crystal & space group & system & theory & calculated energy gap [eV] & experimental value \\
\hline
platinum silicide Pt2Si & Pnma & on the lattice of Co2Si & DFT-r2SCAN & 0.00 & - \\
wurtzite CdTe & - & started as wurtzite & DFT-r2SCAN & 1.20 & CdTe (wurtzite, P63mc): band gap 1.53 eV (nanostructure, micro-photoluminescence) \\